{"formula": "Ga2Au2Pd3", "sg": "C2/m, No. 12", "xc": "BEEF-vdW", "volume [Å³ per atom]": 17.1}
{"formula": "Sn2InPd3", "sg": "P6_3/mmc, No. 194", "xc": "PET-OMAD-S (machine-learned potential)", "volume [Å³ per atom]": 19.9}
{"formula": "Se", "sg": "C222_1, No. 20", "xc": "PET-OMat-S+D3(BJ) (machine-learned potential)", "remark": "doubtful: it relaxed to a cell whose proportions differ from the given one's by over 8%", "volume [Å³ per atom]": 27.4, "experimental value": "Se (P21/c): volume = 30.13 Å³/atom (diffraction)"}
{"formula": "C8H8O2Te2", "sg": "P-1, No. 2", "case": "under biaxial strain of -0.5% in the (001) plane", "xc": "r2SCAN+D3(BJ)-ATM", "volume [Å³ per atom]": 11.6}